DFT results

When rhombohedral Co8Nb2TaTi (R3m) (biaxially strained by +3% in the (0001) plane, cell otherwise fixed) is calculated with DFT (r2SCAN), the average distance from each atom to its closest neighbor is 2.490 Å, the shortest Nb nearest-neighbour distance is 2.693 Å and the longest Nb bond length in the first coordination shell is 3.013 Å.
When rhombohedral AlGaSe3 (R-3) is calculated with DFT (r2SCAN) (remark: doubtful: it includes the strain energy of another functional's geometry), the formation enthalpy is -0.7 eV per atom.
When rhombohedral Sn3SiGe4 (R3) is calculated with DFT (r2SCAN), the unit cell dimension a is 10.29 Å, the length of lattice vector c is 6.443 Å, the ρ is 5.692 g/cm3, the average distance from each atom to its closest neighbor is 2.533 Å, the shortest Si nearest-neighbour distance is 2.382 Å and the longest Si bond length in the first coordination shell is 2.576 Å.
When orthorhombic CrInO3 (Pna2_1) is calculated with MACE-MPA-0 (machine-learned potential), the lowest optical phonon frequency at Γ (imaginary shown as negative) is 84.65 1/cm.
When orthorhombic IrTe2 (iridium ditelluride) (Pnnm) is calculated with SCAN, the theoretical energy gap is 0.0 eV. In the lab, IrTe2 (C2/m) shows a band gap of 0 eV (a metal, no gap).
We ran DFT (PBEsol) on hexagonal Fe3GeS4O (P-6m2) and found that its net magnetization is 1.2 μB per atom.
We ran DFT (PBEsol) on orthorhombic TiHfS4 (Cmmm) (fixed HfTiSe4 cell) and found that its theoretical direct band gap is 0.185 eV.
When cubic NiN2O6 (Pa-3) is calculated with DFT (PBE), the net magnetization is 0.2 μB per atom.